Calculated properties

Q: What does HSE06 give for BaSrCuO2Se [I4/mmm] (+1.5% biaxial strain in (001), no Poisson relaxation)?
A: The calculated energy gap is 0.00 eV.

Task: estimate the HSE06 result for InB2AlP4 [Pm].
Answer: calculated energy gap 0.74 eV

Task: estimate the HSE06 result for Cd2AsP3 [C2].
Answer: calculated energy gap 1.30 eV

Q: What does revTPSS give for VW2N3 [P-62c]?
A: The calculated energy gap is 0.00 eV.

Q: What does DD-r2SCANH give for PbMgO2 [Pnma] (under 8 GPa pressure)?
A: The calculated energy gap is 3.01 eV.

Q: What does MS-B86bl give for Hg7Se6Te [R3m]?
A: The calculated energy gap is 0.00 eV.

Task: estimate the HSE06 result for RbSnTe2F [P2_1/m].
Answer: calculated energy gap 0.00 eV

Task: estimate the HISS+SOC result for Cu2TlAlTe4 [I-42m].
Answer: calculated energy gap 0.39 eV

Task: estimate the HISS+SOC result for IrCoGeSi [Pmn2_1].
Answer: calculated energy gap 0.00 eV

Q: What does HSE06 give for ZrZnCu [P-6m2] (at the lattice parameters of ZrAuCu)?
A: The calculated energy gap is 0.00 eV.

Q: What does PBEsol give for AgNO3 [P21212]?
A: The calculated energy gap is 1.86 eV.

Q: What does PBEsol+DMFT give for Zr3VC2N2 [P-6m2]?
A: The calculated energy gap is 0.00 eV.

Task: estimate the HSE06 result for Mg2CdSn2Te5 [R3m] (at the lattice parameters of Mg2CdZn2Te5).
Answer: calculated energy gap 0.44 eV

Task: estimate the DD-PBE0 result for MgHgTe2 [Pmn2_1] (under 4 GPa pressure).
Answer: calculated energy gap 1.57 eV

Q: What does r2SCAN+SOC give for Ga2NSb [Pmc2_1] (under uniaxial strain of -2.4% in the [100] direction)?
A: The calculated energy gap is 0.00 eV.

Task: estimate the HSEsol result for Cs3RbLi2P2 [Pm] (under uniaxial strain of +1.5% in the [100] direction).
Answer: calculated energy gap 1.51 eV

Q: What does HSE12 give for CsAg2ScP2O8 [P-3m1]?
A: The calculated energy gap is 4.67 eV.

Q: What does evGW@r2SCAN give for NaLiAu2F8 [C2/m]?
A: The calculated energy gap is 8.01 eV.

Q: What does AM05 give for Sn2Ge3S2Te3 [Cm] (+1% axial strain along [100] at fixed cross-section)?
A: The calculated energy gap is 0.44 eV.

Task: estimate the MS1 result for VPd2Cu [P4/mmm].
Answer: calculated energy gap 0.00 eV

Q: What does optB86b-vdW give for Li4In3Ga [P4/mmm] (at the lattice parameters of Mg4In3Ga)?
A: The calculated energy gap is 0.00 eV.

Q: What does r2SCAN+rVV10 give for NbFe4Au [F-43m] (on the lattice of ZrFe4Au)?
A: The calculated energy gap is 0.00 eV.

Q: What does HSE06 give for ReNiB2 [Amm2]?
A: The calculated energy gap is 0.00 eV.

Task: estimate the r2SCAN+D3(BJ) result for Cu4SnSiS6 [Cm] (-1.2% biaxial strain in the (001) plane).
Answer: calculated energy gap 0.60 eV
In experiments on unstrained Cu2Sn0.5Si0.5S3 (alloy, Cc), the band gap is 1.4 eV.